| Compound | Space group | Case | Functional | Maximum local spin moment [μ_B] | experimental value |
|---|---|---|---|---|---|
| Cu2MnGeS4 | I-42m | +2% biaxial strain in the (001) plane, other dimensions held | HSE06 hybrid DFT | 4.477 | unstrained Cu2MnGeS4 (Pmn21): ordered moment 4.3 μB (for Mn, neutron diffraction) |
| MgV5O12 | #5 | - | HSE06 hybrid DFT | 1.898 | - |
| NpO2 | #225 | - | LDA (VWN) | 2.915 | - |
| Ce2GeCl2 | #164 | at 2 GPa | HSE06+D3(BJ) | 0.978 | - |
| wolframite-type NiWO4 | - | - | mBEEF | 1.682 | ordered moment 2.25 μB (for Ni, by neutron diffraction, on a single crystal) |
| Ag3CrH6 | #12 | - | HSE06 hybrid DFT | 3.034 | - |
| Tl4MnSnF12 | #166 | - | PBEsol+U | 2.967 | - |
| FePO4 | #88 | at 6 GPa | HSE12 | 4.292 | FePO4 (Pnma): ordered moment 4.15 μB (for Fe, at 2 K, by neutron diffraction, on a powder) |